| Formula | Symmetry | Case | Functional | Remark | Result | measured |
|---|---|---|---|---|---|---|
| GeSi5 | #119 | -1.5% (110) biaxial strain | DFT (PBE) | - | energy relative to the unstrained cell 4.901 meV/atom; mean in-plane stress, positive in tension -2.516 GPa | - |
| Mg4MoN4 | #215 | - | DFT (PBEsol) | doubtful | largest spin moment on one atom 1.056 μB | - |
| LiYCu4 | #216 | -0.75% [110] uniaxial strain | DFT (PBEsol) | - | density of states within about 0.2 eV of the Fermi level 0.609 states/eV per atom; energy relative to the unstrained cell 0.153 meV/atom; uniaxial stress, positive in tension -0.565 GPa | - |
| Ba2InAsO6 | P4/mmm | - | PET-OMat-S (machine-learned potential) | - | shear modulus (Hill average) 67.82 GPa; Young's modulus (Hill average) 168.9 GPa; elastic constant C11 213.8 GPa; elastic constant C12 79.33 GPa; elastic constant C13 60.62 GPa; elastic constant C33 175.2 GPa | - |
| HfSi2O6 | #5 | - | r2SCAN meta-GGA | doubtful: it includes the strain energy of another functional's geometry | energy of formation -3.22 eV per atom | - |
| AuBiTe2O8 | P2 | at 4 GPa | DFT (PBE) | - | computed band gap 0.00 eV | - |
| SrCaHfPbO6 | F-43m | - | HSE06@PBE | - | computed band gap 4.32 eV | - |
| rutile (TiO2) | - | +2% [100] uniaxial strain | DFT (PBEsol) | - | volume 10.4 Å³ per atom | unstrained TiO2 (P42/mnm): volume 10.38 Å³/atom (diffraction) |
| Pb2SnTiO6 | P4/mmm | - | DFT (PBE) | doubtful | hole mass (harmonic mean over directions) 1.566 m_e | - |
| Pb5STe4 | I4/mmm | - | revTPSS | doubtful: it includes the strain energy of another functional's geometry | energy of formation -0.38 eV per atom | - |
| Co2PF | #166 | - | r2SCAN meta-GGA | - | density of states within about 0.2 eV of the Fermi level 0.664 states/eV per atom; mean Fermi velocity 2.838 10⁵ m/s | - |
| Rb2FeSe2O6 | #166 | - | r2SCAN meta-GGA | - | net moment 0.00 μB per atom | - |
| wurtzite GaAs | P63mc | - | DFT (PBEsol) | - | lattice constant a 3.992 Å; lattice constant c 6.578 Å; density 5.293 g/cm³; mean distance to the nearest neighbour 2.449 Å | a = 3.989, c = 6.564 Å (powder); GaAs (zincblende, F-43m): density 5.317 g/cm³ (300 K) |
| Si2C3 | #160 | - | DFT-LDA | - | density of states within about 0.2 eV of the Fermi level 0.151 states/eV per atom | - |
| Na3Sb | #25 | +2.4% [010] uniaxial strain | r2SCAN meta-GGA | - | longest distance from Na to its first shell of neighbours 3.693 Å; mean transverse strain -0.590 % | - |
| FeCoNi | #107 | - | DFT (PBE) | - | density of states at the Fermi level 1.255 states/eV per atom; mean Fermi velocity 2.408 10⁵ m/s; spin polarisation near the Fermi level -74.33 %; largest spin moment on one atom 2.610 μB | - |